Calculated properties

compound  space group  theory  atomic volume [Å³ per atom]  lab value
CsAuHfS$_{3}$  Cmcm, No. 63  HSEsol  24.3  -
KSb2Se4  P-1  r2SCAN+rVV10  29.1  -
ThPdSn  F-43m, No. 216  DFT-r2SCAN  26.0  -
Cs$_{5}$GeSbAs$_{2}$  Pnma, No. 62  DFT-HSE06  42.3  -
SrCu$_{8}$Au$_{4}$Zn  I4/mcm, No. 140  DFT-r2SCAN  15.6  -
LiMg$_{2}$Cu$_{3}$  P6$_{3}$/mmc, No. 194  DFT-r2SCAN  14.4  -
CaCo$_{2}$O$_{4}$  P2/m, No. 10  r2SCAN+rVV10  10.5  -
ScBeSi  I4$_{1}$md, No. 109  DFT-r2SCAN  15.1  -
ScSbO$_{4}$  Cmmm, No. 65  DFT-r2SCAN  11.9  -
Fe$_{7}$Ge$_{3}$S$_{13}$  Cc, No. 9  DFT-r2SCAN  22.4  -
K$_{4}$Ga$_{4}$Sn$_{12}$Ge$_{7}$  P-43n, No. 218  DFT-r2SCAN  28.8  -
Ta3Nb3Te8  P-6  optB88-vdW  26.4  -
Sc$_{5}$N$_{4}$  R-3m, No. 166  DFT-r2SCAN  12.9  -
gadolinium sesquioxide  C2/m, No. 12  DFT-r2SCAN  14.4  Gd2O3 (Ia-3): volume = 15.80 Å³/atom (293 K, diffraction)
ZnIn$_{2}$GeN$_{4}$  I-4, No. 82  r2SCAN+rVV10  13.2  -
TaO(AsO$_{4}$)  Pnma, No. 62  DFT-HSE06  15.8  -
GeSiF$_{6}$  C2/c, No. 15  r2SCAN+rVV10  11.6  -
La$_{3}$Mg  P4/mmm, No. 123  DFT-r2SCAN  35.2  -
Cu$_{2}$GeO$_{3}$  Cmc2$_{1}$, No. 36  r2SCAN+U  13.6  -
SnAs  R3m  r2SCAN+rVV10  28.9  -
Ta$_{4}$NbRe$_{3}$  P4/mmm, No. 123  DFT-PBEsol  16.3  -
Ti$_{10}$O$_{13}$N$_{3}$  Cm, No. 8  DFT-r2SCAN  10.7  -
Li6La4Se7  R-3m  r2SCAN+rVV10  22.8  -
GeAsSe  P-3m1, No. 164  r2SCAN+rVV10  22.8  GeAsSe (Pnna): volume = 24.94 Å³/atom (diffraction)